Calculated properties

Crystal	Space group	Case	Method	Remark	Result
V3MoO6	R3, no. 146	-	HSE06	-	calculated least direct gap 1.81 eV
BiTe2 (001)	C2/m, no. 12	-	r2SCAN+rVV10	-	surface energy 0.22 J/m²
ordered PbTe0.5Se0.5 (10-14)	R-3m, no. 166	-	r2SCAN	-	surface energy 0.23 J/m²
AcPtI	P-3m1	start: r²SCAN	G0W0@r2SCAN	-	least direct gap by G0W0 from r2SCAN 1.26 eV; excess of the least direct gap over the band gap by G0W0 from r2SCAN 0.17 eV
K3Bi2	C2/c	(110) surface	r2SCAN+rVV10	-	surface energy 0.30 J/m²
ordered Zr0.875Ti0.125V2O7	R-3, no. 148	-	HSE06	-	calculated band gap 3.93 eV
Sc4TeS2 (130)	Cmcm, no. 63	-	r2SCAN	-	surface energy 0.70 J/m²
CsTlSe	P4/nmm	-	G0W0@r2SCAN (with r2SCAN's spin-orbit coupling added)	-	calculated least direct gap by G0W0 with spin-orbit coupling 1.97 eV; calculated excess of the least direct gap over the band gap by G0W0 with spin-orbit coupling 0.00 eV
Sc5SbTe4 (100)	I4/m, no. 87	-	r2SCAN	perhaps lowered by a distortion	surface energy 0.53 J/m²
CdI2-type magnesium iodide	-	-	a hybrid's calculation of manganese's light (HSE06 ΔSCF on r2SCAN+U's structure, scaled to measurement)	-	energy of Mn²⁺'s emission 1.876 eV
Ca3Cu2Zn3	Cmcm	-	r2SCAN	-	formation energy -0.22 eV per atom
RbGdCdSe3	Cmcm, no. 63	-	r2SCAN+U ΔSCF, scaled to measurement	-	estimated energy of Ce³⁺'s lowest 4f-5d absorption 2.72 eV
NiTeO4 (010)	P21/c, no. 14	-	r2SCAN+U+rVV10	-	surface energy 1.40 J/m²
cristobalite-type phosphorus oxynitride	I212121, no. 24	-	r2SCAN	-	volume 12.4 Å³ per atom
SmTiCo11 (121)	Imm2, no. 44	-	r2SCAN	-	surface energy 2.24 J/m²
ScNi4Au	F-43m, no. 216	-	r2SCAN	-	shear modulus 85 GPa; Young's modulus 219 GPa
Ni2SiO4	Fd-3m	(100) surface	r2SCAN+U	-	surface energy 1.62 J/m²
ordered Ba0.25Sr0.75TiO3	P4/mmm, no. 123	element: O	r2SCAN+U	-	energy of a vacancy of O in a face 4.97 eV
Dy2PtAl4Si2	I4/mmm, no. 139	-	r2SCAN	4f levels left out	calculated band gap 0.00 eV
Hf2IrN2 (110)	I4/mmm, no. 139	-	PBEsol	-	work function 3.55 eV
VWO4	Pbcn	(110) surface	r2SCAN	-	work function 4.79 eV
Cu2CdSiTe2S2 (010)	Fmm2, no. 42	-	r2SCAN	-	surface energy 0.49 J/m²
Ba8SrAu4ZrO16	P1, no. 1	element: Au	r2SCAN	-	mean screening shift of Au 4f7/2 0.88 eV
defect chalcopyrite ZnGa2S4	I-4	-	HSE06	-	calculated least direct gap 3.59 eV; calculated band gap with spin-orbit coupling 3.56 eV
InGa2N3 (110)	Cmc21, no. 36	-	r2SCAN+rVV10	-	surface energy 2.00 J/m²
AgCr5S8	P21/m, no. 11	-	HSE06	-	calculated band gap 1.34 eV
orthorhombic gadolinium scandate	-	Va_Gd^0	r2SCAN	-	change of the net moment by a vacancy 6 μB
GaGeSe	R-3m	-	QSGW with the vertex	-	band gap by QSGW with the vertex 1.40 eV; least direct gap by QSGW with the vertex 1.40 eV
pyrite-type MgSe2	Pa-3, no. 205	-	r2SCAN+rVV10	-	electrons' least distance to the next band, among the states near their edge 0.16 eV; electron mass in the lightest direction 0.77 mₑ; electron mass in the heaviest direction 0.77 mₑ; distance from the electrons' edge to the other spin's 0.00 eV; electrons' distance to the next band at their edge 0.30 eV; holes' least distance to the next band, among the states near their edge 0.00 eV
Al2BiP	I-42d, no. 122	C_i	the study of a defect (r2SCAN+rVV10, against HSE06's band edges)	-	defect's formation energy in mid-gap, under the growth that favours it 4.19 eV; interstitial's formation energy in mid-gap, from its element 3.66 eV
Sc2Mg2Cu	I4/mmm, no. 139	-	r2SCAN	-	density 3.24 g/cm³; energy above competing phases -2 meV/atom; cohesive energy 3.21 eV/atom; states at Fermi level 0.51 per eV per atom
CuHg2GaS4	I-4, no. 82	-	r2SCAN, without spin-orbit coupling, over all directions	-	mean electron effective mass 0.06 electron masses